{"compound": "Co16Mn7ScSi8", "space_group": "Fm-3m", "method": "r2SCAN", "volume per atom [A^3/atom]": 11.1}
{"compound": "brannerite-type V2ZnO6", "method": "r2SCAN+U", "mass density [g/cc]": 4.38, "lab value": "V2ZnO6 (C2): density = 4350 kg/m³"}
{"compound": "Ir5Ta3Sc2", "space_group": "P-3m1", "method": "r2SCAN", "volume per atom [A^3/atom]": 17.8}
{"compound": "AlCo2Ge", "space_group": "P-6m2", "method": "r2SCAN", "E_f [eV atom⁻¹]": -0.08}
{"compound": "MoSbO4", "space_group": "P-42_1m", "method": "HSE06", "maximum on-site magnetic moment [μ_B]": 0.44, "saturation magnetic polarisation Js [T]": 0.00, "energy by which FM order is favored over the best competing order [meV per magnetic atom]": -20}
{"compound": "BiIn2Au", "space_group": "P-3m1", "method": "HSE06", "K_HSE06 [GPa]": 52, "modulus of rigidity from HSE06 [GPa]": 12, "E (HSE06) [GPa]": 33}
{"compound": "Sr2CuO3", "space_group": "Immm", "method": "r2SCAN+U", "maximum on-site magnetic moment [μ_B]": 0.53, "saturation magnetic polarisation Js [T]": 0.00, "energy by which FM order is favored over the best competing order [meV per magnetic atom]": -175, "lab value": "ordered moment = 0.06 μB (orthorhombic chain cuprate, single crystal, for Cu, muon spin rotation and neutron diffraction)"}
{"compound": "Cu5YO4", "space_group": "P-3m1", "method": "r2SCAN", "computed band gap [eV]": 0.00}